Simulation summary

tetragonal ZrRhCu intermetallic (P4/nmm); r2SCAN meta-GGA; D_calc: 8.87 g cm⁻³; E_hull (compound itself excluded from the hull): 125 meV/atom; cohesive energy Ec: 5.46 eV atom⁻¹; DOS(EF): 0.55 per eV per atom
tetragonal SrAlGeF (P4/nmm); r2SCAN meta-GGA (remark: without scattering by electrons; metallic, and in good metals electrons carry most of the heat; the lattice part leaves out scattering by electrons, so may be too high); lattice thermal conductivity along the a axis at 300 K from the Boltzmann transport equation with r2SCAN: 8.09 W/(m·K); component of the lattice thermal conductivity tensor along b at 300 K (DFT-r2SCAN, BTE): 8.09 W/(m·K); lattice thermal conductivity κL in the c direction at 300 K from the phonon BTE with the r2SCAN functional: 3.39 W/(m·K); κL (avg., isotopically pure, 300 K, r2SCAN-BTE): 6.62 W/(m·K); max. principal κL (300 K, BTE, r2SCAN): 8.09 W/(m·K)
hexagonal Fe₃Sn intermetallic (P6₃/mmc); OFR2; net magnetic moment μ: 1.76 μB per atom; vs experiment: net moment 1.7 μB/atom (at 2 K, by SQUID magnetometry, on a single crystal)
monoclinic Ca₃Al₂N₄ (calcium aluminum nitride) (C2/c), (101) facet; r2SCAN meta-GGA; specific surface energy: 1.17 J/m²
tetragonal Ca₂CoIn₈ intermetallic (P4/mmm); r2SCAN meta-GGA; RMS Fermi velocity vF,rms: 5.63 10⁵ m/s; ħω_p,a: 4.03 eV; plasma frequency along the b axis: 4.03 eV; c-axis plasma frequency: 2.53 eV
Ruddlesden-Popper K₃Mn₂F₇; r²SCAN+U; calculated lowest direct bandgap: 3.99 eV
orthorhombic Fe₂Co₃Al intermetallic (Cmmm); r2SCAN meta-GGA; D_calc: 7.66 g cm⁻³; E_hull (compound itself excluded from the hull): 16 meV/atom; cohesive energy Ec: 4.83 eV atom⁻¹; DOS(EF): 0.17 per eV per atom
orthorhombic ordered Mg₀.₂₅Cd₀.₇₅S (Pmn2₁); HSE06 hybrid DFT; calculated VBM–CBM gap: 2.74 eV
kotoite (Mg₃(BO₃)₂); DD-r²SCANH; calculated VBM–CBM gap: 9.58 eV
tetragonal Zn₂SiTe₄ (I4̄); r2SCAN meta-GGA; D_calc: 5.34 g cm⁻³; E_hull (compound itself excluded from the hull): 23 meV/atom; cohesive energy Ec: 2.73 eV atom⁻¹
monoclinic Co₃Ni₈ intermetallic (C2/m); DFT (PBEsol); atomic volume: 10.4 Å^3/atom
hexagonal ScNb₂B₆ (scandium niobium boride) (P6/mmm); r2SCAN meta-GGA; formation enthalpy: -0.88 eV atom⁻¹